{"formula": "SrI2", "sg": "R-3m", "case": "Se substituting for I (site 2 of 2), 1 in 16", "xc": "HSE06+D3", "remark": "doubtful: two programs disagree under rVV10", "largest atomic spin magnetic moment [μB]": 0.510}
{"formula": "Ba2MnO3", "sg": "C2/c", "xc": "r²SCAN+rVV10", "remark": "not the ground state", "largest atomic spin magnetic moment [μB]": 3.989}
{"formula": "rhombohedral LiLa2FeO6", "sg": "R-3", "xc": "BLYP", "remark": "not the ground state", "largest atomic spin magnetic moment [μB]": 2.345}
{"formula": "orthorhombic NiV2O6(010)", "sg": "Amm2", "case": "film thickness 10.7 Å", "xc": "mBEEF", "largest atomic spin magnetic moment [μB]": 1.667}
{"formula": "Ba2HfO4", "sg": "I4/mmm", "case": "Lu substituting for Hf, 1 in 5", "xc": "r²SCAN", "largest atomic spin magnetic moment [μB]": 0.235}
{"formula": "CsKNaUCl6", "sg": "F-43m", "xc": "PBEsol+U", "largest atomic spin magnetic moment [μB]": 2.954}
{"formula": "orthorhombic CuCoGaO4", "sg": "Imma", "xc": "HISS", "remark": "not the ground state", "largest atomic spin magnetic moment [μB]": 2.625}
{"formula": "LiLa2RuO6", "sg": "P21/c", "xc": "r²SCAN+rVV10", "remark": "not the ground state", "largest atomic spin magnetic moment [μB]": 1.736, "experiment": "ordered moment 2.2 μB (for Ru, give or take 0.2, by neutron diffraction)"}
{"formula": "gillardite (H6Cu3NiO6Cl2)", "xc": "r²SCAN+rVV10", "largest atomic spin magnetic moment [μB]": 1.700}
{"formula": "triclinic Ba2LaRuO6", "sg": "P-1", "case": "rubidium at the barium position, sublattice concentration 1/6", "xc": "HISS", "remark": "not the ground state; doubtful: differences from other cells or methods may come from unequal k-meshes, smearings or other settings", "largest atomic spin magnetic moment [μB]": 1.978}
{"formula": "TlCrO2Cl2", "sg": "Pmm2", "case": "sheet, 2 layers", "xc": "rVV10", "largest atomic spin magnetic moment [μB]": 2.518}
{"formula": "defect chalcopyrite MnGa2Se4", "xc": "vdW-DF-cx", "largest atomic spin magnetic moment [μB]": 4.403, "experiment": "ordered moment 4.8 μB (for Mn, neutron powder diffraction at 4.2 and 3 K)"}
{"formula": "Cu3ZnF8", "sg": "Cm", "case": "Ag substituting for Cu (site 2 of 3), 1 in 9", "xc": "GGA-PBEsol", "largest atomic spin magnetic moment [μB]": 0.767}
{"formula": "beta-BiFeO3", "sg": "Pnma", "case": "(001) surface, 10.7 Å film", "xc": "HSE06", "remark": "not the ground state", "largest atomic spin magnetic moment [μB]": 4.061}
{"formula": "EuH2", "sg": "Pnma", "case": "(001) surface, 10.4 Å film", "xc": "GGA-PBEsol", "largest atomic spin magnetic moment [μB]": 6.617}
{"formula": "monoclinic Cd2Mn3O8(110)", "sg": "C2/m", "case": "film thickness 5.0 Å", "xc": "HISS", "remark": "not the ground state", "largest atomic spin magnetic moment [μB]": 2.848}